DFT results

We ran EAM (force field) on monoclinic Au3Ni (C2/m) and found that its cell volume per atom is 15.7 Å^3/atom. When orthorhombic Al2BP3 (Imm2) (+1.5% (001) biaxial strain) is calculated with GGA-PBEsol, the cell volume per atom is 17.4 Å^3/atom. We ran r2SCAN+SOC on tetragonal In3SnZn2 (P4/mmm) and found that its cell volume per atom is 22.5 Å^3/atom. When cubic AgF6Rb2Rh (Fm-3m) is calculated with BLYP, the cell volume per atom is 17.9 Å^3/atom. When rhombohedral CaO6Sc2Zr (R3) (at a pressure of 7.5 GPa) is calculated with PET-MAD-S 1.6 (machine-learned potential), the cell volume per atom is 11.9 Å^3/atom. When tetragonal Ba2FInO3 (P4/nmm) (-2% (001) biaxial strain) is calculated with PET-OMAD-S (machine-learned potential), the cell volume per atom is 16.8 Å^3/atom. We ran HSE on tetragonal Cu2GeMgTe4 (I-42m) (+1.5% (001) biaxial strain) and found that its cell volume per atom is 28.9 Å^3/atom. Experiment gives unstrained NiO (Fm-3m) a volume of 9.11 Å³/atom (diffraction). We ran PET-OMat-S (machine-learned potential) on rhombohedral NiO (nickel monoxide) (R-3m) (ε_[1-100] = -3%, uniaxial) and found that its cell volume per atom is 9.3 Å^3/atom. When monoclinic Li2O4Rb2Th (C2/m) is calculated with DFT-LDA, the cell volume per atom is 15.2 Å^3/atom. When monoclinic HfN3TiZr (C2) is calculated with HSE, the cell volume per atom is 11.0 Å^3/atom. When rhombohedral ordered MgS0.5Se0.5 (R-3m) (-2% (0001) biaxial strain) is calculated with DFT-LDA, the cell volume per atom is 18.0 Å^3/atom. We ran optB88-vdW on orthorhombic RuN2 (ruthenium dinitride) (Pnnm) (at a pressure of 3 GPa) and found that its cell volume per atom is 9.0 Å^3/atom.